First-principles data

Q: What does DFT (r2SCAN) give for MgHg₂ZnSe₄ (R3m) (remark: without LO-TO splitting)?
A: The highest-frequency Γ mode without LO–TO splitting is 298 cm⁻¹.

Q: What does DFT (r2SCAN) give for Nb₂Cr₃Mo (R3̄m) ((0001) in-plane biaxial strain of +1%) (remark: without LO-TO splitting)?
A: The highest-frequency Γ mode without LO–TO splitting is 390 cm⁻¹.

Task: estimate the hybrid DFT (HSE06) result for Y6WO12 (R-3) (-1.2% uniaxial strain along [0001]) (remark: without LO-TO splitting).
Answer: highest-frequency Γ mode without LO–TO splitting 826 cm⁻¹

Task: estimate the HSE12s result for CaPd₃B (P4mm) (remark: without LO-TO splitting).
Answer: highest-frequency Γ mode without LO–TO splitting 463 cm⁻¹

Task: estimate the DFT (r2SCAN) result for MgO (P3m1) (shear strain of +2.4% between the [11̄00] and [112̄0] directions) (remark: without LO-TO splitting).
Answer: highest-frequency Γ mode without LO–TO splitting 685 cm⁻¹
Experimentally, unstrained MgO (rocksalt, Fm-3m) has a highest zone-centre phonon of 396.5 cm⁻¹ (single crystal, 295 K, infrared reflectance).

Q: What does HSE03+SOC give for LiSr₂AgO₄ (P4/mmm) (remark: without LO-TO splitting)?
A: The highest-frequency Γ mode without LO–TO splitting is 599 cm⁻¹.

Task: estimate the DFT (PBEsol) result for In2NP (P3m1) (at 1.5 GPa) (remark: without LO-TO splitting).
Answer: highest-frequency Γ mode without LO–TO splitting 531 cm⁻¹

Task: estimate the DFT (r2SCAN) result for BaNiRhP₂ (I4̄m2) (remark: without LO-TO splitting).
Answer: highest-frequency Γ mode without LO–TO splitting 363 cm⁻¹

Q: What does PET-OMAD-S (machine-learned potential) give for Zr₂C (R3̄m) (remark: without LO-TO splitting)?
A: The highest-frequency Γ mode without LO–TO splitting is 582 cm⁻¹.

Task: estimate the DFT (PBEsol) result for In4AsSb3 (Pmm2) (-1% biaxial strain in the (001) plane) (remark: without LO-TO splitting).
Answer: highest-frequency Γ mode without LO–TO splitting 204 cm⁻¹

Task: estimate the MACE-MPA-0 (machine-learned potential) result for Y₂SbO₂ (I4/mmm) (remark: without LO-TO splitting).
Answer: highest-frequency Γ mode without LO–TO splitting 508 cm⁻¹

Q: What does PET-OMat-S (machine-learned potential) give for Pt₂Ag₃ (R3̄m) (remark: without LO-TO splitting)?
A: The highest-frequency Γ mode without LO–TO splitting is 171 cm⁻¹.

Task: estimate the DFT (r2SCAN) result for Ti4As5 (I4/m) (remark: without LO-TO splitting).
Answer: highest-frequency Γ mode without LO–TO splitting 272 cm⁻¹

Q: What does DFT (r2SCAN) give for SrInClBr₂ (P2₁/m) ((001) in-plane biaxial strain of -1.2%) (remark: without LO-TO splitting)?
A: The highest-frequency Γ mode without LO–TO splitting is 190 cm⁻¹.

Q: What does hybrid DFT (HSE06) give for MgHgZnCdTe₄ (Cm) (remark: without LO-TO splitting)?
A: The highest-frequency Γ mode without LO–TO splitting is 256 cm⁻¹.

Task: estimate the HISS result for YGaH₆ (R3̄m) ((0001) in-plane biaxial strain of +1%) (remark: without LO-TO splitting).
Answer: highest-frequency Γ mode without LO–TO splitting 1729 cm⁻¹

Q: What does hybrid DFT (HSE06) give for NbTa₂Mo (F4̄3m) (remark: without LO-TO splitting)?
A: The highest-frequency Γ mode without LO–TO splitting is 217 cm⁻¹.

Q: What does HSE06+D3 give for ZrSSe (P2₁/m) ((100) in-plane biaxial strain of -1.5%) (remark: without LO-TO splitting)?
A: The highest-frequency Γ mode without LO–TO splitting is 330 cm⁻¹.

Task: estimate the DFT (PBEsol) result for PbGe₄C (P3m1) (using the SnGe₄C cell parameters) (remark: without LO-TO splitting).
Answer: highest-frequency Γ mode without LO–TO splitting 592 cm⁻¹

Q: What does DFT (PBEsol) give for ReB₂ (R3̄m) ((101̄0) in-plane biaxial strain of +1.6%) (remark: without LO-TO splitting)?
A: The highest-frequency Γ mode without LO–TO splitting is 861 cm⁻¹.

Q: What does DFT (PBEsol) give for CsSrInBr6 (P312) (remark: without LO-TO splitting)?
A: The highest-frequency Γ mode without LO–TO splitting is 180 cm⁻¹.

Q: What does DFT (r2SCAN) give for CdTlGaSe₂Te₂ (C2) (remark: without LO-TO splitting)?
A: The highest-frequency Γ mode without LO–TO splitting is 239 cm⁻¹.

Task: estimate the hybrid DFT (HSE06) result for Nb₅Hf (C2/m) (-1.5% uniaxial deformation along [100]) (remark: without LO-TO splitting).
Answer: highest-frequency Γ mode without LO–TO splitting 206 cm⁻¹

Task: estimate the PET-OMat-S+D3(BJ) (machine-learned potential) result for GaSBr (C2/m) (remark: without LO-TO splitting).
Answer: highest-frequency Γ mode without LO–TO splitting 353 cm⁻¹

Task: estimate the DFT (r2SCAN) result for Co₂Al₂SnSi (Imma) (remark: without LO-TO splitting).
Answer: highest-frequency Γ mode without LO–TO splitting 405 cm⁻¹

Task: estimate the PET-OMat-S (machine-learned potential) result for Sr2Zn2GeSn (P-6m2) (remark: without LO-TO splitting).
Answer: highest-frequency Γ mode without LO–TO splitting 202 cm⁻¹

Task: estimate the r2SCAN+rVV10 result for InGeCrF6 (P3) (+1.5% uniaxial strain along [11-20], other dimensions held) (remark: without LO-TO splitting).
Answer: highest-frequency Γ mode without LO–TO splitting 572 cm⁻¹

Q: What does optB88-vdW give for In₃GaSe₂S₂ (R3m) (remark: without LO-TO splitting)?
A: The highest-frequency Γ mode without LO–TO splitting is 278 cm⁻¹.

Q: What does DFT (PBEsol) give for AlPO₄ (F4̄3m) (using the AlVO₄ cell parameters) (remark: without LO-TO splitting)?
A: The highest-frequency Γ mode without LO–TO splitting is 938 cm⁻¹.

Task: estimate the DFT (PBEsol) result for β-Ge3N4 (P63/m) (at 10 GPa) (remark: without LO-TO splitting).
Answer: highest-frequency Γ mode without LO–TO splitting 945 cm⁻¹
In the lab, Ge3N4 (Fd-3m) at ambient pressure shows a highest zone-centre phonon of 854 cm⁻¹ (polycrystal, Raman).

Task: estimate the hybrid DFT (HSE06) result for LaLu₂Ga₂ (I4/mmm) (remark: without LO-TO splitting).
Answer: highest-frequency Γ mode without LO–TO splitting 215 cm⁻¹

Task: estimate the BEEF-vdW result for SrPt₂Ag₃ (P6/mmm) (remark: without LO-TO splitting).
Answer: highest-frequency Γ mode without LO–TO splitting 209 cm⁻¹